monoclinic Ca4Mg2As2BiSb in Cm, no. 8 | HSE06 hybrid DFT | theoretical E_g (direct): 1.654 eV
monoclinic Ga6NP3As2 in Pm, no. 6 | MACE-MPA-0+D3(BJ) (machine-learned potential) | lowest q = 0 optical phonon frequency ν_opt (minus sign if imaginary): 63.78 cm⁻¹
HgSe in R3m | DFT (PBEsol) | bulk modulus B: 51 GPa [experiment: HgSe (zincblende, F-43m): bulk modulus = 51.7 GPa]
tetragonal CrHfF6 in I4/mmm, no. 139 | r2SCAN meta-GGA | maximum local spin moment: 3.124 Bohr magnetons
VTiNbS6 in Cm | rev-vdW-DF2 | formation energy from the elements: -1.2 eV atom⁻¹
orthorhombic CTe2 in Pbcn, no. 60 | evGW0@r2SCAN | theoretical E_g (direct): 2.497 eV
monoclinic W4Se5Te3 in Cm, no. 8, +3.6% uniaxial strain along [010] | DFT-LDA | reciprocal of the direction-averaged inverse hole effective mass: 0.868 m_e
tetragonal VCo2Pt in P4/mmm, no. 123 | DFT (PBEsol) | speed of sound (longitudinal, polycrystalline): 6.108 km s⁻¹ | polycrystalline transverse sound velocity: 3.554 km s⁻¹ | Θ_D (elastic): 515.3 K
cubic CsPbBr3, +0.5% uniaxial strain along [110] | SCAN | volume per atom: 41 Å^3/atom [experiment: unstrained CsPbBr3 (Pm-3m): volume = 40.45 Å³/atom (diffraction)]
A15 V3Pd in Pm-3n, +2.25% shear strain between [001] and [110] | r2SCAN meta-GGA | average nearest-neighbor distance: 2.458 angstrom | shortest V nearest-neighbour distance: 2.391 angstrom | largest V–ligand distance in the first coordination shell: 2.968 angstrom
orthorhombic InS in Pnnm, no. 58, -1.5% uniaxial strain along [100] | DFT (PBEsol) (remark: doubtful: it relaxed to a cell whose proportions differ from the given one's by over 8%) | volume per atom: 23 Å^3/atom [experiment: unstrained InS (Pnnm): volume = 23.29 Å³/atom (diffraction)]
PdAl2 in Fm-3m, -1.5% biaxial strain in the (110) plane, other dimensions held | HSE12s | DOS within ~0.2 eV of E_F: 0.323 states/eV per atom | Fermi-surface average of v_F: 12.48 10⁵ m/s | strain energy per atom: 6.796 meV/atom | direction-averaged in-plane stress σ_ip (positive for tension): -4.380 GPa